{"compound": "CoCu3Al6", "space_group": "P3m1, trigonal", "method": "HSE06", "formation energy per atom [eV per atom]": -0.3}
{"compound": "CaAuIn3", "space_group": "I4mm, tetragonal", "method": "LAK", "remark": "doubtful: it includes the strain energy of another functional's geometry", "formation energy per atom [eV per atom]": -0.4}
{"compound": "RbPrS2", "space_group": "R-3m, rhombohedral", "system": "under biaxial strain of +1.5% in the (0001) plane", "method": "PBEsol", "remark": "doubtful: the cell may not be fully relaxed", "atomic volume [Å³ per atom]": 29, "lab value": "unstrained RbPrS2 (R-3m): volume 29.44 Å³/atom (293 K, diffraction)"}
{"compound": "CaAgPb2", "space_group": "P4/nmm, tetragonal", "method": "LDA", "remark": "doubtful", "average DOS within approximately ±0.2 eV of the Fermi level [states/eV per atom]": 0.515}
{"compound": "Ta4TiV3Fe4", "space_group": "P2/m", "method": "HSE06", "atomic volume [Å³ per atom]": 14}
{"compound": "Sr2Au10AlGa", "space_group": "P-4m2", "system": "-3% uniaxial strain along [001]", "method": "PBEsol", "average DOS within approximately ±0.4 eV of the Fermi level [states/eV per atom]": 0.341, "axial stress under uniaxial loading (tensile positive) [GPa]": -5.086}
{"compound": "LaBiS", "space_group": "P4/nmm", "method": "PET-OMat-S (machine-learned potential)", "atomic volume [Å³ per atom]": 28}
{"compound": "AgCo7", "space_group": "P-6m2, hexagonal", "method": "r2SCAN", "average DOS within approximately ±0.2 eV of the Fermi level [states/eV per atom]": 0.800, "spin polarisation near the Fermi level [%]": -69.06, "largest single-site spin moment (m_max) [μB]": 1.935}
{"compound": "CoSnBiSb", "space_group": "Pm, monoclinic", "method": "mBEEF", "remark": "doubtful: it includes the strain energy of another functional's geometry", "formation energy per atom [eV per atom]": 0.3}
{"compound": "K2In2O2TeS", "space_group": "Pmm2, orthorhombic", "method": "LDA", "average DOS within approximately ±0.2 eV of the Fermi level [states/eV per atom]": 0.191}
{"compound": "CdHg3Zn4Se8", "space_group": "P3m1, trigonal", "system": "under biaxial strain of +1.6% in the (10-10) plane", "method": "MACE-MPA-0 (machine-learned potential)", "atomic volume [Å³ per atom]": 28}
{"compound": "C2H6Hg", "space_group": "P2_1/c, monoclinic", "system": "at 2 GPa", "method": "rVV10", "atomic volume [Å³ per atom]": 9}
{"compound": "HfCuIr2Co2Al2", "space_group": "P-4m2, tetragonal", "system": "under biaxial strain of +3% in the (001) plane", "method": "BLYP", "average DOS within approximately ±0.2 eV of the Fermi level [states/eV per atom]": 0.429}
{"compound": "Ni3In4Sn", "space_group": "P4mm", "system": "+0.75% uniaxial strain along [110]", "method": "PBEsol", "E_strain [meV/atom]": 0.242, "axial stress under uniaxial loading (tensile positive) [GPa]": 0.703}
{"compound": "LaBiGeN2O2", "space_group": "P3m1, trigonal", "method": "MACE-MPA-0 (machine-learned potential)", "Voigt–Reuss–Hill shear modulus [GPa]": 21.89, "Hill-averaged Young's modulus [GPa]": 61.04, "stiffness matrix element C11 [GPa]": 124.5, "stiffness matrix element C12 [GPa]": 67.96, "stiffness matrix element C13 [GPa]": 72.97, "stiffness matrix element C33 [GPa]": 218.4}
{"compound": "CIN", "space_group": "Pmmn, orthorhombic", "method": "r2SCAN+D3(BJ)", "formation energy per atom [eV per atom]": 0.4, "lab value": "CIN (R3m): formation enthalpy 166.1 kJ/mol (298.15 K)"}
{"compound": "In6GaN2Sb5", "space_group": "R3m, rhombohedral", "method": "PBEsol", "average DOS within approximately ±0.4 eV of the Fermi level [states/eV per atom]": 0.183}
{"compound": "TiSn2S4Se2", "space_group": "C2/m, monoclinic", "method": "r2SCAN+rVV10", "remark": "doubtful: the gap is so narrow that the bands may be inverted", "electron effective mass [m₀]": 0.94}
{"compound": "PbCl2-type CaF2", "method": "r2SCAN", "bulk modulus K [GPa]": 88, "lab value": "bulk modulus 74 GPa (powder, diamond-anvil X-ray diffraction)"}
{"compound": "Zn3S2Se", "space_group": "P6_3mc, hexagonal", "system": "at 2 GPa", "method": "optB86b-vdW", "strong-absorption edge at α = 10 × 10⁴ cm⁻¹ [eV]": 3.348, "reflectance at 589 nm [%]": 22.36, "refractive index at 589 nm": 2.788, "extinction coefficient at 589 nm": 0.128, "refractive index at 193 nm": 2.454, "extinction coefficient at 193 nm": 1.995}
{"compound": "TaIr2", "space_group": "Cmmm, orthorhombic", "system": "ε_[100] = -3%, uniaxial", "method": "PBEsol", "atomic volume [Å³ per atom]": 15}
{"compound": "HfVF6", "space_group": "Fm-3m, cubic", "method": "r2SCAN", "net magnetic moment μ [μB/atom]": 0.4}
{"compound": "AsOFCl2", "space_group": "P2_1/c, monoclinic", "system": "at 4 GPa", "method": "r2SCAN+D3(BJ)", "atomic volume [Å³ per atom]": 18}
{"compound": "BaTeF6", "space_group": "C2/m", "method": "HSE06", "calculated band gap [eV]": 5.6}
{"compound": "PtSn4", "space_group": "Ccce, orthorhombic", "system": "ε_[100] = -0.5%, uniaxial", "method": "rVV10", "average DOS within approximately ±0.2 eV of the Fermi level [states/eV per atom]": 0.329}
{"compound": "Ba5Al6", "space_group": "P-6m2, hexagonal", "method": "PBEsol", "average DOS within approximately ±0.4 eV of the Fermi level [states/eV per atom]": 0.658, "Voigt–Reuss–Hill shear modulus [GPa]": 18.19, "Hill-averaged Young's modulus [GPa]": 45.45, "stiffness matrix element C11 [GPa]": 59.76, "stiffness matrix element C12 [GPa]": 10.13, "stiffness matrix element C13 [GPa]": 18.10}
{"compound": "NbMo2S3Se3", "space_group": "P3m1, trigonal", "system": "ε_[1-100] = +0.5%, uniaxial", "method": "r2SCAN+D3(BJ)", "average DOS within approximately ±0.2 eV of the Fermi level [states/eV per atom]": 0.304, "E_strain [meV/atom]": 0.249, "axial stress under uniaxial loading (tensile positive) [GPa]": 0.874}
{"compound": "Zn3CdBi", "space_group": "P21/m", "method": "PBEsol", "softest optical mode frequency at q = 0 (negative if unstable) [1/cm]": 28.21}
{"compound": "CuCPS", "space_group": "R3m, rhombohedral", "method": "AM05", "formation energy per atom [eV per atom]": 0.6}
{"compound": "MgVO3", "space_group": "Cmcm", "method": "HSE06", "distance from oxygen to the furthest atom in its first coordination sphere [angstrom]": 2.045}
{"compound": "KUCuSe3", "space_group": "Cmcm, orthorhombic", "method": "PBEsol", "average DOS within approximately ±0.4 eV of the Fermi level [states/eV per atom]": 0.990, "spin polarisation near the Fermi level [%]": 98.35, "largest single-site spin moment (m_max) [μB]": 2.039}
{"compound": "Sr4Ag6AlGa", "space_group": "Fmm2", "method": "PBEsol", "atomic volume [Å³ per atom]": 25}